Computed values

tetragonal Ni2 Pt1 Ta1 (I4/mmm)
functional: PBEsol
second-order elastic constant C13: 198.2 GPa
second-order elastic constant C33: 335.1 GPa
second-order elastic constant C44: 143.7 GPa
Poisson's ratio (Hill): 0.317
longitudinal sound speed in the polycrystalline material: 5.090 km/s
polycrystalline shear wave velocity: 2.636 km/s

orthorhombic PtTe2 (platinum ditelluride) (Pnnm)
functional: optB86b-vdW
volume per atom: 26.0 Å³/atom
experiment: PtTe2 (P-3m1): volume 24.43 Å³/atom (diffraction)

Ca2Al2Se5 (P-3m1)
functional: rVV10
remark: without LO-TO splitting
highest optical phonon frequency at Γ: 445 cm⁻¹

chalcopyrite ZnSnAs2 (I-42d), -1.6% uniaxial strain along [001]
functional: PBEsol
strain energy E_s: 1.099 meV/atom
longitudinal stress in uniaxial tension (+) or compression (−): -0.892 GPa

rhombohedral ordered InP0.25As0.25Sb0.5 (R3m), external pressure of 2 GPa
functional: LDA
volume per atom: 28.9 Å³/atom

orthorhombic Ag2 Ge1 Hg1 S2 Te2 (Fmm2)
functional: HSE06
remark: doubtful
calculated lowest direct bandgap: 0.612 eV

tetragonal Cu3 Hf2 Rh1 (P4mm), external pressure of 8 GPa
functional: r2SCAN+rVV10
density of states within about 0.2 eV of the Fermi energy: 0.458 states/eV per atom

trigonal Co1 O2 Se2 Sr2 Zn1 (P3m1)
functional: BLYP
remark: not the ground state
largest local magnetic moment (spin contribution): 2.431 Bohr magnetons

HfGaAl2 (Fmmm)
functional: HSE06
volume per atom: 17.2 Å³/atom

orthorhombic Br2 Cl2 Li2 Mg1 (Cmmm)
functional: HSE06
lowest zone-center optical phonon frequency (negative if imaginary): 66.12 cm⁻¹

BeGeN2 (I-42d), +0.8% biaxial strain in the (001) plane
functional: TM
volume per atom: 9.3 Å³/atom

rhombohedral Cu1 P1 S1 Si1 (R3m)
functional: r2SCAN
remark: without LO-TO splitting
highest optical phonon frequency at Γ: 574 cm⁻¹

orthorhombic Sr2CuO3 (distrontium cuprate) (Immm), under biaxial strain of -1.2% in the (001) plane
functional: HSE06
remark: without LO-TO splitting
highest optical phonon frequency at Γ: 554 cm⁻¹

triclinic KBr3 (potassium tribromide) (P-1)
functional: PBEsol
lowest zone-center optical phonon frequency (negative if imaginary): 22.46 cm⁻¹

AlVO4 (C2/m)
functional: HSE06
calculated E_g: 4.34 eV

cubic Ge1 Ti3 (Pm-3m)
functional: HSE06
bulk modulus: 135 GPa

tetragonal Ni1 Pt1 Si1 (P4/nmm)
functional: LDA
density of states within about 0.4 eV of the Fermi energy: 0.174 states/eV per atom

tetragonal ordered TiPtSn0.5Si0.5 (P-4m2)
functional: HSE06
remark: doubtful
electron effective mass m*: 1.92 mₑ

orthorhombic FeAl (iron monoaluminide) (Imma), external pressure of 4 GPa
functional: HSE06
remark: doubtful: the cells may differ in a second way, such as a distortion that only some of them made, so their differences needn't come from the stated change; without LO-TO splitting
highest optical phonon frequency at Γ: 360 cm⁻¹

hexagonal Co1 Ru2 (P-62m)
functional: r2SCAN
ρ_ab (phonon-limited, 300 K): 34.87 μΩ·cm
c-axis electron-phonon resistivity at 300 K: 20.24 μΩ·cm
electron-phonon interaction constant lambda: 0.531
electron mean free path at 300 K: 3.457 nm

W2Ti2S7Se (P3m1), -1.5% biaxial strain in the (0001) plane
functional: OFR2
density of states within about 0.4 eV of the Fermi energy: 0.251 states/eV per atom

MgZnPtO4 (Imma)
functional: r2SCAN
low-frequency dielectric constant: 9.4

TaPO5 (P4/nmm)
functional: SevenNet-0 (machine-learned potential)
volume per atom: 12.3 Å³/atom
experiment: TaPO5 (P21/c): volume 14.08 Å³/atom (diffraction)

Sn2SeS3 (R-3m), +2.4% biaxial strain in the (0001) plane, other dimensions held
functional: DD-r2SCANH
calculated E_g: 1.87 eV